Simulation summary

Crystal & Space group & System & experimental value & Functional & Result \\
\hline
CGe5Si6 & No. 156 & antimony on the germanium site (Sb_Ge) (site 1 of 5), 1 in 15 & - & PET-OMat-S (machine-learned potential) & ΔE_sub 0.93 eV \\
InAlO3 & R3m & - & - & DFT-PBE & bulk elastic modulus 182 GPa \\
MoSSe & Imm2 & sheet, 1 layer & - & PBE+D3(BJ) & ionization potential 5.53 eV \\
B6Ba3Ge2O16 & No. 2 & - & - & DFT-PBE & theoretical bandgap 4.42 eV \\
CSi3 (11-20) surface & No. 156 & 8.4 Å film & - & DFT-r2SCAN & ionization potential 4.82 eV \\
InS & No. 187 & - & InS (β, orthorhombic): smallest direct gap = 2.58 eV & HSEsol & theoretical lowest direct band-gap energy E_dir 1.505 eV \\
La2Zn & No. 140 & - & - & DFT-r2SCAN & heat of formation -0.19 eV/atom \\
BCo & No. 62 & - & a = 5.247, b = 3.045, c = 3.954 Å (Guinier powder XRD, on the paper's own axes), density = 7.25 g/cm³ (single crystal, 291 K, specific gravity) & DFT-PBE & cell parameter a 5.159 Å; b-axis length 3.061 Å; lattice parameter c 3.917 Å; mass per unit volume 7.487 g/cc; mean NN distance 1.961 Å; shortest interatomic distance 1.842 Å \\